According to HSE06, hexagonal InGaO3 (P63/mmc) has an a-axis lattice constant of 3.320 Å and a lattice parameter c of 12.06 Å. When it is measured, a = 3.31, c = 12.039 Å (database record of J. Inorg. Nucl. Chem. 30). At the r²SCAN level, the point defect Ta_Al in Pt-Cu-Al compound Pt2CuAl (P4/mmm) (on 1 of 8 sublattice sites) shows an a-axis lattice constant of 3.960 Å, a lattice parameter c of 3.553 Å, an average distance from the impurity site to the 12 nearest atoms of 2.713 Å and a volume change per atom of 1.270 %. According to r²SCAN, the point defect Pb_Ba in barium vanadium oxide Ba2V2O7 (C2/m) (on 1 of 6 sublattice sites) has an a-axis lattice constant of 7.935 Å, a unit cell dimension b of 10.03 Å, a lattice parameter c of 5.031 Å, an average distance from the impurity site to the 6 nearest atoms of 2.524 Å and a volume change per atom of -2.232 %. At the r²SCAN level, PdAuO2 (P63/mmc) shows an a-axis lattice constant of 3.227 Å and a lattice parameter c of 12.02 Å. At the r²SCAN level, the calcium germanide CaGe2 (P-3m1) shows an a-axis lattice constant of 3.986 Å and a lattice parameter c of 20.63 Å. According to r²SCAN, the Hf-Nb-Mn compound HfNbMn2 (P4/mmm) has an a-axis lattice constant of 3.095 Å and a lattice parameter c of 6.217 Å. At the GGA-PBEsol level, the point defect C_O in cubic CeO2 (on 1 of 32 sublattice sites) shows an a-axis lattice constant of 5.411 Å, an average distance from the impurity site to the 4 nearest atoms of 2.427 Å and a volume change per atom of 0.705 %. At the r²SCAN level, the point defect S_As in Sr5As3H (P63/mcm) (on 1 of 12 sublattice sites) shows an a-axis lattice constant of 8.957 Å, a lattice parameter c of 7.078 Å, an average distance from the impurity site to the 7 nearest atoms of 3.214 Å and a volume change per atom of -0.861 %. At the r²SCAN level, TiNb5Mo6 (Immm) shows an a-axis lattice constant of 4.536 Å, a unit cell dimension b of 6.419 Å and a lattice parameter c of 13.61 Å. According to r²SCAN, the Ti-Ag-Cu-Al compound TiAgCuAl9 (P4mm) has an a-axis lattice constant of 3.920 Å and a lattice parameter c of 12.19 Å. According to r²SCAN, Mo substituting for Au in beta-Ti3Au (Pm-3n) (12.5% Mo) has an a-axis lattice constant of 5.087 Å, an average distance from the impurity site to the 12 nearest atoms of 2.814 Å and a volume change per atom of 0.107 %. At the r²SCAN level, the point defect Mn_Fe (site 2 of 2) in Fe-Co-Ni compound Fe4CoNi15 (P4/mmm) (Mn doping level: 12.5%) shows an a-axis lattice constant of 3.504 Å, a lattice parameter c of 17.64 Å, an average distance from the impurity site to the 12 nearest atoms of 2.501 Å and a volume change per atom of 0.359 %. At the GGA-PBEsol level, Pb4Sn3Se2Te5 (Cm) shows an a-axis lattice constant of 7.688 Å, a unit cell dimension b of 4.438 Å and a lattice parameter c of 25.50 Å. At the r²SCAN level, the Ti-Mo-Al compound TiMo6Al (C2/m) shows an a-axis lattice constant of 9.891 Å, a unit cell dimension b of 3.156 Å and a lattice parameter c of 8.858 Å. At the r²SCAN level, Ge substituting for Al in ScAl2Si (P4/mmm) (1 in 16) shows an a-axis lattice constant of 3.930 Å, a lattice parameter c of 4.291 Å, an average distance from the impurity site to the 12 nearest atoms of 2.924 Å and a volume change per atom of 0.450 %. At the HSE06 level, Cs2SeF2Cl4 (I4/mmm) shows an a-axis lattice constant of 7.288 Å and a lattice parameter c of 10.35 Å. According to HSE06, a 2D sheet of gold indium telluride AuInTe2 has an a-axis lattice constant of 7.007 Å, a unit cell dimension b of 7.299 Å and a vertical distance between the top and bottom atoms of 3.182 Å. At the r2SCAN+D3(BJ) level, the point defect Sb_Te (site 5 of 5) in Hf3STe5 (P3m1) (on 1 of 20 sublattice sites) shows an a-axis lattice constant of 3.895 Å, a lattice parameter c of 19.90 Å, an average distance from the impurity site to the 3 nearest atoms of 2.933 Å and a volume change per atom of -0.833 %. At the GGA-PBEsol level, Zn substituting for Co (next to 2 Co, 6 Ni and 4 Pt) in Co3Pt2Ni3 (P-4m2) (1 in 12) shows an a-axis lattice constant of 3.622 Å, a lattice parameter c of 7.185 Å, an average distance from the impurity site to the 12 nearest atoms of 2.586 Å and a volume change per atom of 0.552 %. At the r2SCAN+rVV10 level, Nb substituting for As in Ge2As2Te5 (P-3m1) (1 in 8) shows an a-axis lattice constant of 4.121 Å, a lattice parameter c of 16.82 Å, an average distance from the impurity site to the 6 nearest atoms of 2.849 Å and a volume change per atom of 0.027 %. At the r2SCAN+D3(BJ) level, the point defect Cl_Se (site 4 of 4) in TaW3S4Se4 (Cm) (on 1 of 8 sublattice sites) shows an a-axis lattice constant of 25.36 Å, a unit cell dimension b of 3.258 Å, a lattice parameter c of 5.644 Å, an average distance from the impurity site to the 3 nearest atoms of 2.507 Å and a volume change per atom of -0.826 %. According to r²SCAN, the point defect Be_Sn in Ir-Sn compound IrSn2 (Fm-3m) (Be doping level: 3.12%) has an a-axis lattice constant of 6.345 Å, an average distance from the impurity site to the 4 nearest atoms of 2.724 Å and a volume change per atom of -0.972 %. At the r²SCAN level, the point defect Fe_Ni in Rh-Ni compound Rh7Ni2 (P-31m) (on 1 of 6 sublattice sites) shows an a-axis lattice constant of 4.606 Å, a lattice parameter c of 6.488 Å, an average distance from the impurity site to the 12 nearest atoms of 2.638 Å and a volume change per atom of 0.292 %. At the GGA-PBEsol level, Ga substituting for Ge in SmNi2Ge2 (I4/mmm) (1 in 10) shows an a-axis lattice constant of 4.054 Å, a lattice parameter c of 9.921 Å, an average distance from the impurity site to the 5 nearest atoms of 2.421 Å and a volume change per atom of 0.258 %.